First-principles data

1. CsRb3Se2 (P-4m2): HSE06 (remark: without LO-TO splitting) highest Γ-point phonon frequency 107 cm-1
2. L12 Pt3In, under uniaxial strain of +1.5% in the [111] direction: rev-vdW-DF2 atomic volume 16.4 Å³/atom; vs lab value: unstrained Pt3In (Pm-3m): volume = 15.86 Å³/atom (diffraction)
3. Si6SnC2Ge3 (Fmm2): MACE-MPA-0 (machine-learned potential) shear sound speed (polycrystalline) 2.314 km/s, θ_D from the mean sound velocity 293.2 K
4. SnGeSTe (Pm), +0.5% biaxial strain parallel to (100): GGA-PBEsol E_strain 0.294 meV per atom, average in-plane stress (tensile positive) 0.347 GPa
5. C2HgN2S2 (C2/m), P = 2 GPa: DD-RSH-CAM computed band gap 4.46 eV
6. CsRbLa2O4 (P-6m2), +3% biaxial strain in the (0001) plane, other dimensions held: r²SCAN frequency of the lowest Γ-point optical mode (negative values denote imaginary frequencies) 30.72 cm-1, average electronic part of the relative permittivity 3.665, static refractive index n(0) averaged over directions 1.915, birefringence Δn (n_e − n_o) -0.129
7. YNbSi (P4/nmm): r²SCAN mean density of states in a window of roughly ±0.2 eV centred on E_F 0.989 states/eV per atom, c11 125.9 GPa, c12 135.8 GPa, c13 65.51 GPa, c33 183.3 GPa, c44 66.88 GPa
8. HgZn3STe3 (Amm2): r²SCAN average electron effective mass 0.08 m_e
9. Mg2Cu3As (R-3m): r2SCAN-L formation energy from the elements -0.13 eV/atom
10. Ga7As5Sb2 (I-4m2): r²SCAN average electron effective mass 0.04 m_e
11. Ge3Si (P-4m2), +3% uniaxial strain along [001]: GGA-PBEsol atomic volume 22.3 Å³/atom
12. HfTiGe (I4/mmm): HSE06 (remark: without LO-TO splitting) highest Γ-point phonon frequency 340 cm-1